Zr2GeSiO8 in I-4 (-3% biaxial strain in the (001) plane, other dimensions held) was studied in CHGNet 0.3.0 (machine-learned potential), where its energy relative to the unstrained cell equals 32.62 meV/atom and its mean in-plane stress, positive in tension equals -17.85 GPa.
alpha-cristobalite silicon dioxide in P41212 (under 3 GPa pressure) was studied in PET-OMat-S (machine-learned potential), where its volume equals 13.1 Å³/atom. In the lab, SiO2 (P41212) at ambient pressure shows a volume of 14.27 Å³/atom (296 K, diffraction).
Within PBE+D3(BJ), monoclinic S2Se4Zr3 in C2/m is found to have a volume of 23.6 Å³/atom.
monoclinic MoS3Se3W2 in Cm ((001) biaxial strain, ε = +0.8%) was studied in PBE+D3(BJ), where its volume equals 18.9 Å³/atom.